DFT results

According to r²SCAN, MgAl (Pm-3m) has an energy of formation of 0.08 eV per atom.
At the r²SCAN level, BaPbNbVO6 (F-43m) shows an energy of formation of -2.67 eV per atom.
At the r²SCAN level, Na2Au (Fm-3m) shows an energy of formation of -0.19 eV per atom.
According to r2SCAN+rVV10, CdGe2Se2 (P-3m1) has an energy of formation of -0.35 eV per atom.
At the r²SCAN level, Nd3Ni2TaO9 (P21/c) shows an energy of formation of -2.94 eV per atom.
At the r²SCAN level, vanadium aluminum carbide MAX phase shows an energy of formation of -0.59 eV per atom. Experimentally, it has a formation enthalpy of -188 kJ/mol (give or take 0.037, at 298 K, from a reaction's equilibrium temperature).
According to r²SCAN, Nb5BeZn2 (I4/mcm) has an energy of formation of -0.09 eV per atom.
According to r2SCAN+U, Pb9Mn3O16 (P-4n2) has an energy of formation of -1.48 eV per atom.
According to r2SCAN+U, K16Na2Ni9O18 (I4/mmm) has an energy of formation of -1.28 eV per atom.
According to r²SCAN, tantalum monocarbide (TaC) (P63/mmc) has an energy of formation of -0.64 eV per atom. As measured, TaC (NaCl type, Fm-3m) has a formation enthalpy of -34.2 kcal/mol, or -0.742 eV/atom (298 K).
At the r²SCAN level, beryllium silicate (Be2SiO4) (Pnma) shows an energy of formation of -2.94 eV per atom. Experiment gives Be2SiO4 (phenacite, R-3) a formation enthalpy of -2143 kJ/mol (298 K).
According to r²SCAN, Fe2Si3 (Pbcn) (NSP calculation) has an energy of formation of -0.20 eV per atom.